Simulation summary

DFT-HSE06 run on NbW4Mo in C2/m finished: calculated VBM–CBM gap = 0.0 eV
OFR2 run on CaMgZnAl in F-43m, at 3 GPa finished: calculated VBM–CBM gap = 0.0 eV
r²SCAN+SOC run on W₂IrCo in P4/mmm, No. 123, constrained to the W₂IrRh lattice finished: calculated VBM–CBM gap = 0.0 eV
DFT-HSE06 run on HfZr2TiO8 in P-42m, +1% biaxial strain in the (100) plane finished: calculated VBM–CBM gap = 5.1 eV
DFT-HSE06 run on TaRuNi₄ in F4̄3m, No. 216 finished: calculated VBM–CBM gap = 0.0 eV
HISS run on Sn6Si3Ge in R3m finished: calculated VBM–CBM gap = 0.4 eV
DFT-r2SCAN run on MoSSe in P3m1 finished: calculated VBM–CBM gap = 0.6 eV [experimental value: MoSSe (P3m1): optical gap 1.78 eV (film, 1 layer, 0 K, photoluminescence of the neutral exciton)]
M08-SO run on KBrCl₂ in P6₃/mmc, No. 194 finished: calculated VBM–CBM gap = 6.4 eV
DFT-HSE06 run on B2 IrAl, biaxial ε_∥ = +0.75%, (110) plane finished: calculated VBM–CBM gap = 0.0 eV
vdW-DF2 run on Pt₃Se₄Te₂ in P3̄m1, No. 164 finished: calculated VBM–CBM gap = 0.0 eV
DFT-HSE06 run on Ge₅C in Imm2, No. 44 finished: calculated VBM–CBM gap = 0.0 eV
DFT (LDA) run on Sn₅GeSi₃C₃ in Cm, No. 8, biaxial ε_∥ = -1%, (010) plane finished: calculated VBM–CBM gap = 0.0 eV
mBEEF run on BaHgPH in P4/nmm, No. 129 finished: calculated VBM–CBM gap = 0.0 eV
DD-RSH-CAM run on ZnSiS₃ in R3̄, No. 148 finished: calculated VBM–CBM gap = 3.0 eV
HSE12s run on CoB in P6₃/mmc, No. 194 finished: calculated VBM–CBM gap = 0.0 eV [experimental value: CoB (Pnma): band gap 0 eV (a metal, no gap)]
TM run on Pd4Ge in Cmmm finished: calculated VBM–CBM gap = 0.0 eV
DFT-r2SCAN run on rock salt TaC in Fm3̄m, No. 225, -1.5% uniaxial strain parallel to [111] finished: calculated VBM–CBM gap = 0.0 eV
DFT-PBEsol run on In₂BiSbSe₄ in P2/m, No. 10, (001) biaxial strain, ε_∥ = +1.6%, ε_⊥ = 0 finished: calculated VBM–CBM gap = 0.0 eV
vdW-DF2 run on LiSc₂NbO₆ in R3, No. 146 finished: calculated VBM–CBM gap = 3.9 eV
DFT-r2SCAN run on La₂Sc₂InN₅ in R3m, No. 160, constrained to the Y₂Sc₂InN₅ lattice finished: calculated VBM–CBM gap = 0.5 eV
HISS run on RuAl₇ in P1̄, No. 2 finished: calculated VBM–CBM gap = 0.0 eV
DFT-HSE06 run on zinc blende GaSb in F4̄3m, No. 216 finished: calculated VBM–CBM gap = 0.8 eV [experimental value: band gap 0.67 eV (298 K)]
PBE0 run on MgWS₄ in P2/c, No. 13, biaxial ε_∥ = -4.5%, (100) plane finished: calculated VBM–CBM gap = 1.4 eV
DFT-HSE06 run on ordered Ga₀.₂In₀.₈As₀.₆P₀.₄ in R3m, No. 160 finished: calculated VBM–CBM gap = 0.5 eV